BiCdVO5 (Pna21): calculated and measured properties

Volume
- calculated, r²SCAN: 14.36 Å³/atom
- measured: 14.37 Å³/atom (diffraction)